Relaxed structures from a DFT study of Y on Zr's site in ZrO2 (Pca21)

They can include metastable forms and reference structures, such as a clean host or a free molecule. Learned potentials proposed many of the starting structures, and made any amorphous part.

A periodic cell (O64YZr31, charge +1), relaxed in r2SCAN with forces of up to 0.59 eV/Å left:
96
Lattice="10.5722 0 0 5.2861 -10.1442 0 5.2861 0 -10.1948" pbc="T T T"
Zr 15.952 -3.835 -10.185
Y 10.793 -9.074 -10.121
O 9.633 -7.181 -9.694
O 14.65 -9.956 -8.932
O 19.82 -10.009 -8.854
O 11.986 -5.288 -8.945
O 17.208 -5.238 -8.912
O 14.622 -4.9 -8.929
O 9.253 -4.801 -8.942
O 6.74 -0.258 -8.876
O 11.943 -0.251 -8.935
O 8.687 -7.286 -8.526
O 16.651 -7.937 -8.4
O 13.954 -7.294 -8.398
O 11.264 -2.931 -8.374
O 8.633 -2.165 -8.354
O 13.931 -2.238 -8.419
O 5.974 -2.889 -8.347
O 11.329 -8.015 -8.066
Zr 15.68 -6.265 -7.651
Zr 10.472 -6.217 -7.682
Zr 7.767 -3.867 -7.661
Zr 13.062 -3.896 -7.667
Zr 10.384 -1.221 -7.666
Zr 18.28 -9.122 -7.638
Zr 13.079 -8.982 -7.609
Zr 5.116 -1.187 -7.632
O 14.471 -9.969 -6.363
O 6.527 -5.262 -6.399
O 11.814 -5.287 -6.376
O 9.175 -4.899 -6.409
O 14.442 -4.898 -6.394
O 11.801 -0.214 -6.389
O 9.141 -9.97 -6.339
O 6.516 -0.214 -6.343
O 7.231 -7.948 -5.9
O 9.867 -7.252 -5.85
O 15.173 -7.239 -5.804
O 7.242 -2.882 -5.819
O 12.52 -2.892 -5.837
O 4.568 -2.189 -5.835
O 9.869 -2.199 -5.819
O 12.593 -8.012 -5.69
Zr 5.471 -3.864 -5.167
Zr 16.029 -8.955 -5.114
Zr 10.746 -8.949 -5.121
Zr 8.122 -6.267 -5.146
Zr 13.379 -6.255 -5.088
Zr 10.748 -3.887 -5.115
Zr 8.098 -1.173 -5.099
Zr 13.381 -1.201 -5.076
O 6.722 -5.235 -3.876
O 14.643 -4.825 -3.879
O 12.003 -0.14 -3.859
O 9.374 -9.954 -3.819
O 14.647 -9.934 -3.84
O 12.01 -5.248 -3.82
O 9.352 -4.868 -3.848
O 6.716 -0.194 -3.813
O 5.993 -7.93 -3.285
O 11.282 -7.938 -3.283
O 8.636 -7.258 -3.315
O 5.991 -2.879 -3.302
O 11.307 -2.857 -3.291
O 3.352 -2.172 -3.26
O 8.651 -2.175 -3.269
O 13.988 -7.22 -3.193
Zr 5.202 -6.139 -2.737
Zr 7.779 -8.963 -2.556
Zr 13.054 -8.943 -2.587
Zr 10.381 -6.251 -2.593
Zr 7.765 -3.853 -2.572
Zr 13.044 -3.86 -2.554
Zr 5.146 -1.169 -2.565
Zr 10.423 -1.147 -2.577
O 9.177 -9.935 -1.269
O 14.418 -9.945 -1.31
O 6.452 -5.269 -1.304
O 11.7 -5.195 -1.305
O 3.869 -5.069 -1.333
O 9.105 -4.872 -1.287
O 1.336 -0.299 -1.338
O 6.507 -0.156 -1.273
O 7.16 -7.872 -0.805
O 12.544 -7.905 -0.754
O 9.865 -7.255 -0.752
O 4.565 -2.23 -0.761
O 1.971 -2.958 -0.671
O 7.206 -2.882 -0.743
O 9.878 -2.143 -0.74
Zr 13.155 -6.112 -0.055
Zr 10.732 -8.953 -0.014
Zr 8.102 -6.26 -0.029
Zr 5.422 -3.906 -0.007
Zr 2.824 -1.19 -0.026
Zr 8.082 -1.177 -0.036
